DFT results

tetragonal Y2HgGe2 [P4/mbm]; r2SCAN meta-GGA; volume: 22.4 Å³/atom
monoclinic In2TiO5 [C2]; optB86b-vdW; volume: 13.2 Å³/atom
monoclinic AgAuCl2 [C2/m]; optB86b-vdW; volume: 24.2 Å³/atom
half-Heusler LaPtBi [F-43m]; r2SCAN meta-GGA; volume: 27.8 Å³/atom
CsBiF4 [Cmc21]; rev-vdW-DF2; volume: 23.2 Å³/atom
rhombohedral LaSiI [R-3m]; r2SCAN+rVV10; volume: 30.6 Å³/atom
rhombohedral K2SrZnBi2 [R-3m]; HSE06 hybrid DFT; volume: 39.6 Å³/atom
rhombohedral AgC4N3 [R-3c]; r2SCAN meta-GGA; volume: 13.5 Å³/atom
orthorhombic SrIn4P [Cmcm]; r2SCAN meta-GGA; volume: 28.1 Å³/atom
rhombohedral LuCuHgSe3 [R3m]; DFT (PBE); volume: 25.7 Å³/atom
orthorhombic LaRh [Pnma]; DFT (PBEsol); volume: 22.6 Å³/atom
rhombohedral Na5Sb2 [R-3m]; r2SCAN meta-GGA; volume: 29.1 Å³/atom
monoclinic Li2BeSiO4 [Pc]; r2SCAN meta-GGA; volume: 8.8 Å³/atom; vs experimental value: volume = 8.88 Å³/atom (diffraction)
cubic MgPdIn [F-43m]; DFT (PBEsol); volume: 20.8 Å³/atom
tetragonal Sr(N3)2 [I4/mmm]; r2SCAN meta-GGA; volume: 15.8 Å³/atom
monoclinic La2AgSBr5 [Pm]; r2SCAN meta-GGA; volume: 29.9 Å³/atom
AcB6 [Im-3m]; r2SCAN meta-GGA; volume: 10.2 Å³/atom
rhombohedral NaTi2SbO6 [R3]; r2SCAN meta-GGA; volume: 11.9 Å³/atom
monoclinic TaTeSe [C2/m]; vdW-DF3-opt2; volume: 23.9 Å³/atom
Li2Al3Si [P-4m2]; r2SCAN meta-GGA; volume: 18.5 Å³/atom
NaSrBiI2 [P4/nmm]; r2SCAN+rVV10; volume: 34.6 Å³/atom
beta-HgS; r2SCAN+rVV10; volume: 25.6 Å³/atom; vs experimental value: volume = 25.05 Å³/atom (diffraction)
orthorhombic Eu3Rh8B6 [Fmmm]; r2SCAN meta-GGA; volume: 13.7 Å³/atom; vs experimental value: volume = 13.71 Å³/atom (diffraction)
hexagonal LaRu3B2 [P6/mmm]; r2SCAN meta-GGA; volume: 13.6 Å³/atom; vs experimental value: volume = 13.63 Å³/atom (diffraction)